DFT results

With GGA-PBEsol, we obtain for Hg3Mg3S5Te (P3m1) a C44 of 12.53 GPa, a ν (Hill average) of 0.374, a polycrystalline longitudinal elastic wave velocity vl of 3.730 km/s, a polycrystalline transverse sound velocity of 1.675 km/s and an elastic Debye temperature θD of 191.6 K. Calculations on KGaGeSeS₃ (P1) with GGA-PBEsol yield a calculated band gap of 2.49 eV. With r²SCAN, we obtain for BaSr₃Li₃AgAs₄ (Cm) an orientationally averaged effective hole mass (harmonic average) of 0.294 m₀, a G_VRH of 34.07 GPa, an E_VRH of 81.48 GPa, a maximum zone-centre vibrational frequency of the computational cell of 412.0 cm^-1, an alloy formation enthalpy from the Imm2 parent compounds Ba₄Li₃AgAs₄ and Sr₄Li₃AgAs₄ of 4.408 meV/atom and a ν (Hill average) of 0.196. With r²SCAN, we obtain for LaNi₂Si (Pmmn) (remark: without LO-TO splitting) a highest phonon wavenumber at q = 0 (without LO–TO splitting) of 382 cm^-1. With AM05, we obtain for MnCr2S4 (P-1) (on the lattice of MnCr2Se4) a maximum atom-resolved spin moment of 4.082 Bohr magnetons. Experiment gives unstrained MnCr2S4 (Fd-3m) an ordered moment of 4.7 μB (for Mn, at 4.2 K, by neutron diffraction). With LDA, we obtain for NO2 (P-1) (at 8 GPa) a cell volume per atom of 9.1 Å³/atom. Experimentally, NO2 (P21/c) at ambient pressure has a volume of 13.54 Å³/atom (228 K, diffraction). Calculations on rutile MoO2 (P42/mnm) with PBEsol+DMFT yield a maximum long-time d-shell magnetic moment in the paramagnetic phase of 1.628 Bohr magnetons and a largest equal-time local magnetic moment of any d shell of 2.120 Bohr magnetons. Calculations on CaSrMgMoO6 (F-43m) with GGA-PBEsol yield a cell volume per atom of 11.9 Å³/atom. Calculations on Cd3HgS3Se (R3m) with MS-B86bl yield an electron effective mass of 0.09 m₀. With LDA, we obtain for Cs4TlI4Cl (I4) a calculated band gap of 3.51 eV. Calculations on ordered Mg₀.₅Cd₀.₅Se (Pmc2₁) with LDA yield a calculated band gap of 1.34 eV. Calculations on BaSrScSbO₆ (F4̄3m) with MACE-MPA-0 (machine-learned potential) yield a G_VRH of 93.43 GPa, an E_VRH of 229.3 GPa, a maximum zone-centre vibrational frequency of the computational cell of 738.9 cm^-1, a ν (Hill average) of 0.227, a polycrystalline longitudinal elastic wave velocity vl of 6.747 km/s and a polycrystalline transverse sound velocity of 4.009 km/s. Calculations on NaLiBF5 (C2/c) with GGA-PBEsol yield a G_VRH of 16.87 GPa, an E_VRH of 42.19 GPa, a maximum zone-centre vibrational frequency of the computational cell of 1060 cm^-1, a ν (Hill average) of 0.250, a polycrystalline longitudinal elastic wave velocity vl of 4.589 km/s and a polycrystalline transverse sound velocity of 2.649 km/s. Calculations on HgCN₂ (P2₁/c) with CAM-B3LYP yield a calculated band gap of 6.28 eV. Calculations on Ti₂ZnIn (P4/mmm) with PET-MAD-S 1.6 (machine-learned potential) yield a C44 of 83.03 GPa, a ν (Hill average) of 0.272, a polycrystalline longitudinal elastic wave velocity vl of 5.053 km/s, a polycrystalline transverse sound velocity of 2.828 km/s and an elastic Debye temperature θD of 364.1 K. Calculations on AlCu (P6/mmm) (uniaxially strained by +1.2% along [11̄00]) with r²SCAN yield a cell volume per atom of 15.0 Å³/atom. In experiments on unstrained AlCu (C2/m), the volume is 14.03 Å³/atom (diffraction). With HSE, we obtain for HfIrCuAl (F4̄3m) a K0 of 183 GPa. With LDA, we obtain for Mg₂LaHgP₃ (P6₃/mmc) (uniaxially strained by +1.2% along [112̄0]) a strain-induced change in total energy of 0.703 meV/atom and a uniaxial normal stress (compression negative) of 1.056 GPa. Calculations on TiFe3CoAu (R3m) with r²SCAN (remark: doubtful) yield a calculated band gap of 0.00 eV. With GGA-PBEsol, we obtain for HgGaAlTe₃Se (P1) (remark: doubtful) a direction-averaged optical dielectric constant of 10.56 and a polarization-averaged long-wavelength refractive index of 3.249. Calculations on CdHg₃ZnSe₅ (Imm2) with Stillinger-Weber (force field) yield a G_VRH of 22.18 GPa, an E_VRH of 58.58 GPa, a ν (Hill average) of 0.321, a polycrystalline longitudinal elastic wave velocity vl of 3.404 km/s, a polycrystalline transverse sound velocity of 1.749 km/s and an elastic Debye temperature θD of 194.6 K. With HSE, we obtain for Ti2NbRhAl4 (Pmmm) a N(E) within ~0.2 eV of EF of 0.457 states/eV per atom. With HSE12s, we obtain for Cs₂RbKF₄ (P2/m) a frequency of the lowest Γ-point optical mode (negative values denote imaginary frequencies) of 46.21 cm^-1. With r²SCAN, we obtain for TaNbV₂C₂ (P3m1) an electrical resistivity at 300 K of 25.7 uOhm cm.